{"formula": "trigonal CdHgTe2", "sg": "P3m1", "xc": "DFT (PBEsol)", "elastic constant C44 [GPa]": 11.27, "Poisson's ratio (Hill average)": 0.354, "longitudinal speed of sound in a polycrystal [km/s]": 2.942, "transverse speed of sound in a polycrystal [km/s]": 1.399, "elastic Debye temperature [K]": 143.9}
{"formula": "L12 Pt3In", "sg": "Pm-3m", "xc": "DFT (PBEsol)", "elastic constant C44 [GPa]": 97.46, "Poisson's ratio (Hill average)": 0.350, "longitudinal speed of sound in a polycrystal [km/s]": 4.259, "transverse speed of sound in a polycrystal [km/s]": 2.045, "elastic Debye temperature [K]": 272.1, "lab value": "Debye temperature = 272 K (Cu3Au type, calorimetric, extrapolated to 0 K)"}
{"formula": "tetragonal RuO2", "sg": "P42/mnm", "xc": "PET-OMAD-S (machine-learned potential)", "elastic constant C44 [GPa]": 103.3, "Poisson's ratio (Hill average)": 0.344}
{"formula": "tetragonal ScGaAl2N4", "sg": "I-4", "xc": "PET-OMat-S (machine-learned potential)", "elastic constant C44 [GPa]": 110.7, "Poisson's ratio (Hill average)": 0.295, "longitudinal speed of sound in a polycrystal [km/s]": 8.325, "transverse speed of sound in a polycrystal [km/s]": 4.493, "elastic Debye temperature [K]": 654.4}
{"formula": "tetragonal SnGeSi4", "sg": "I-4m2", "xc": "PET-OMAD-S (machine-learned potential)", "elastic constant C44 [GPa]": 45.79, "Poisson's ratio (Hill average)": 0.284, "Vickers hardness (empirical estimate) [GPa]": 5.626, "longitudinal speed of sound in a polycrystal [km/s]": 5.749, "transverse speed of sound in a polycrystal [km/s]": 3.159, "elastic Debye temperature [K]": 371.3}
{"formula": "hexagonal NbWCo6", "sg": "P-6m2", "xc": "PET-OMat-S (machine-learned potential)", "elastic constant C44 [GPa]": 109.1, "Poisson's ratio (Hill average)": 0.278, "longitudinal speed of sound in a polycrystal [km/s]": 6.032, "transverse speed of sound in a polycrystal [km/s]": 3.347, "elastic Debye temperature [K]": 487.8}
{"formula": "PdIn", "sg": "Pm-3m", "xc": "DFT (PBE)", "elastic constant C44 [GPa]": 44.99, "Poisson's ratio (Hill average)": 0.386, "longitudinal speed of sound in a polycrystal [km/s]": 3.845, "transverse speed of sound in a polycrystal [km/s]": 1.657, "elastic Debye temperature [K]": 212.5}
{"formula": "rhombohedral VTiC", "sg": "R3m", "xc": "PET-MAD-S 1.6 (machine-learned potential)", "elastic constant C44 [GPa]": 16.36, "Poisson's ratio (Hill average)": 0.362, "longitudinal speed of sound in a polycrystal [km/s]": 6.721, "transverse speed of sound in a polycrystal [km/s]": 3.122, "elastic Debye temperature [K]": 457.4}
{"formula": "LiGaS2", "sg": "I-42d", "xc": "PET-OMAD-S (machine-learned potential)", "elastic constant C44 [GPa]": 32.98, "Poisson's ratio (Hill average)": 0.294, "longitudinal speed of sound in a polycrystal [km/s]": 4.997, "transverse speed of sound in a polycrystal [km/s]": 2.700, "elastic Debye temperature [K]": 332.3}
{"formula": "CuPt-ordered In2PAs", "sg": "R3m", "xc": "DFT (PBEsol)", "elastic constant C44 [GPa]": 25.52, "Poisson's ratio (Hill average)": 0.293, "Vickers hardness (empirical estimate) [GPa]": 4.419, "longitudinal speed of sound in a polycrystal [km/s]": 4.381, "transverse speed of sound in a polycrystal [km/s]": 2.372, "elastic Debye temperature [K]": 263.4}
{"formula": "CdI2-type PdTe2", "case": "at 2 GPa", "xc": "PET-OMAD-S (machine-learned potential)", "elastic constant C44 [GPa]": 45.16, "Poisson's ratio (Hill average)": 0.330, "longitudinal speed of sound in a polycrystal [km/s]": 3.893, "transverse speed of sound in a polycrystal [km/s]": 1.963, "elastic Debye temperature [K]": 229.9, "lab value": "PdTe2 (layered transition metal dichalcogenide, P-3m1) at ambient pressure: Debye temperature = 212 K (single crystal, calorimetric, relaxation calorimetry)"}
{"formula": "fcc Pd", "xc": "DFT (PBEsol)", "elastic constant C44 [GPa]": 75.88, "Drude plasma energy (mean over directions) [eV]": 7.461, "resistivity times mean free path, ρλ (mean over directions) [10⁻¹⁶ Ω m²]": 4.083, "Poisson's ratio (Hill average)": 0.380, "longitudinal speed of sound in a polycrystal [km/s]": 4.758, "transverse speed of sound in a polycrystal [km/s]": 2.094, "lab value": "C44 = 72 GPa (fcc, 300 K), plasma energy = 5.67 eV (from infrared Drude fit, optical), Poisson's ratio = 0.38 (polycrystalline average), longitudinal speed of sound = 4372 m/s (polycrystal, 293 K), transverse speed of sound = 1900 m/s (fcc)"}
{"formula": "face-centered cubic Pt", "xc": "DFT (PBE)", "elastic constant C44 [GPa]": 70.63, "Poisson's ratio (Hill average)": 0.390, "longitudinal speed of sound in a polycrystal [km/s]": 4.011, "transverse speed of sound in a polycrystal [km/s]": 1.703, "elastic Debye temperature [K]": 229.2, "lab value": "C44 = 76.5 GPa (single crystal, 300 K), Poisson's ratio = 0.38 (fcc, commercial purity), longitudinal speed of sound = 4.075 km/s (298 K), transverse speed of sound = 1700 m/s (298 K, approximate typical value), Debye temperature = 225 K"}
{"formula": "tetragonal LuRu2Si2", "sg": "I4/mmm", "xc": "PET-OMAD-S (machine-learned potential)", "elastic constant C44 [GPa]": 53.97, "Poisson's ratio (Hill average)": 0.320, "longitudinal speed of sound in a polycrystal [km/s]": 5.204, "transverse speed of sound in a polycrystal [km/s]": 2.679, "elastic Debye temperature [K]": 355.6}
{"formula": "ferroelectric LiNbO3", "sg": "R3c", "case": "at 16 GPa", "xc": "PET-OMAD-S (machine-learned potential)", "elastic constant C44 [GPa]": 88.26, "Poisson's ratio (Hill average)": 0.290, "longitudinal speed of sound in a polycrystal [km/s]": 7.302, "transverse speed of sound in a polycrystal [km/s]": 3.968, "elastic Debye temperature [K]": 625.0, "lab value": "LiNbO3 (R3c) at ambient pressure: longitudinal speed of sound = 6570 m/s, transverse speed of sound = 3.57 km/s, Debye temperature = 572.2 K (298 K, from elastic constants, Hill average from single-crystal elastic constants, ultrasonic pulse); LiNbO3 (trigonal, R3c) at ambient pressure: C44 = 60 GPa (298 K), Poisson's ratio = 0.258 (single crystal, 293 K, Hill average of single-crystal constants, adiabatic, resonance)"}
{"formula": "NbWAlC", "sg": "P63mc", "xc": "MACE-MPA-0 (machine-learned potential)", "elastic constant C44 [GPa]": 119.6, "Poisson's ratio (Hill average)": 0.276, "longitudinal speed of sound in a polycrystal [km/s]": 5.745, "transverse speed of sound in a polycrystal [km/s]": 3.197, "elastic Debye temperature [K]": 441.8}